Computed values

Task: estimate the r2SCAN result for MgCN2 [R-3m] (-3% uniaxial strain along [0001], other dimensions held).
Answer: m<sub>h</sub>* (harmonic average over directions) 1.132 m_e, energy relative to the unstrained structure 12.63 meV/atom and σ (uniaxial, tension positive) -12.61 GPa

Task: estimate the r2SCAN result for CsUAuTe<sub>3</sub> [Cmcm] (under biaxial strain of +1.2% in the (010) plane).
Answer: volume 36.8 Å3/atom

Task: estimate the PBEsol result for MoNi<sub>5</sub>Si<sub>6</sub> [P4mm] (remark: without LO-TO splitting).
Answer: highest Γ-point phonon frequency 430 cm^-1

Q: What does r2SCAN give for InGaPAs [Pmm2] (-1.6% biaxial strain in the (001) plane)?
A: The computed band gap is 0.78 eV.

Task: estimate the r2SCAN result for Nb<sub>6</sub>MgPd<sub>3</sub> [Amm2].
Answer: K<sub>0</sub> 162 GPa

Q: What does HSE06 give for LiBi<sub>2</sub>NbO<sub>6</sub> [P2<sub>1</sub>/c]?
A: The mean distance d<sub>avg</sub> of the 8 nearest atoms from the Bi site is 2.539 Å.

Q: What does GFN1-xTB (tight binding) give for 3C-SiC (under biaxial strain of -1% in the (111) plane)?
A: The computed band gap is 1.89 eV.
When unstrained SiC (3C, F-43m) is measured, the band gap is 2.4 eV (300 K).

Task: estimate the BEEF-vdW result for TiReS<sub>3</sub>Se [R3m].
Answer: formation energy per atom -0.72 eV/atom

Q: What does PBEsol+DMFT give for V<sub>4</sub>FeAl<sub>2</sub>O [P-3m1]?
A: The largest lasting magnetic moment of any d shell in the paramagnetic regime is 0.509 μ_B, the largest instantaneous d-shell magnetic moment is 1.925 μ_B and the ratio of the quasiparticle effective mass to the band mass is 1.502.

Task: estimate the PBEsol+DMFT result for Ti<sub>3</sub>PtAu<sub>2</sub> [P4/mmm] (with the lattice vectors of Sc<sub>3</sub>PtAu<sub>2</sub>).
Answer: largest lasting magnetic moment of any d shell in the paramagnetic regime 0.842 μ_B, largest instantaneous d-shell magnetic moment 1.819 μ_B and ratio of the quasiparticle effective mass to the band mass 1.549

Task: estimate the r2SCAN+rVV10 result for Si<sub>2</sub>C<sub>3</sub> [R3m] (at 4 GPa).
Answer: computed band gap 0.00 eV

Task: estimate the HSE06 result for Pb<sub>2</sub>CdSnSe<sub>4</sub> [R3m].
Answer: unit cell dimension a 4.255 Å, unit-cell parameter c 41.53 Å, crystal density 7.356 g/cm^3 and mean nearest-neighbor separation 2.973 Å

Q: What does SevenNet-0+D3(BJ) (machine-learned potential) give for C<sub>5</sub>H<sub>9</sub>Cl<sub>4</sub>Hg<sub>2</sub>NO<sub>2</sub> [P1]?
A: The volume is 13.7 Å3/atom.
In the lab, it shows a volume of 13.73 Å³/atom (293 K, diffraction).

Task: estimate the r2SCAN result for Y<sub>4</sub>SbTe<sub>3</sub> [Cmmm].
Answer: crystal density 6.046 g/cm^3, mean nearest-neighbor separation 3.056 Å, unit cell dimension a 8.747 Å, unit-cell parameter b 12.37 Å, unit-cell parameter c 4.369 Å and mean distance d<sub>avg</sub> of the 6 nearest atoms from the Sb site 3.024 Å

Task: estimate the r2SCAN result for IrGe [Pnma] ([100], [001] shear strain component = +5.4%).
Answer: mean nearest-neighbor separation 2.464 Å, shortest Ge nearest-neighbour distance 2.443 Å and maximum first-shell bond length around germanium 2.649 Å

Q: What does rVV10 give for Si2H2Cl4 [P21/c] (at 1 GPa)?
A: The computed band gap is 4.33 eV.